Simulation summary

PBE+D3(BJ) run on hexagonal NbSe2 in P63/mmc, nanosheet, thickness of 4 layers finished: WF = 5.6 eV [experimental value: NbSe2 (P63/mmc): work function = 5.9 eV]
optB88-vdW run on Ag2CuAl2, (001) film, about 9 Å thick ({110} on the underlying tetragonal axes) finished: WF = 4.4 eV
DFT-PBE run on monoclinic PdNiSi2 in P21/m, (010) face, slab thickness = 6.8 Å finished: WF = 4.6 eV
DFT-PBEsol run on WMo2Si6 in C222, (001) surface, 13.2 Å film finished: WF = 4.3 eV
optB88-vdW run on BaN2 in C2/c, (010) surface, 4.4 Å film finished: WF = 1.5 eV
rVV10 run on tetragonal GeAlAsSe in P4/mmm, (110) face, slab thickness = 10.9 Å finished: WF = 4.4 eV
rev-vdW-DF2 run on B2 YRh in Pm-3m, (110) surface, 19.1 Å film finished: WF = 3.8 eV
DFT (LDA) run on HfTaC2 in P4/mmm, (110) surface, 4.5 Å film finished: WF = 3.3 eV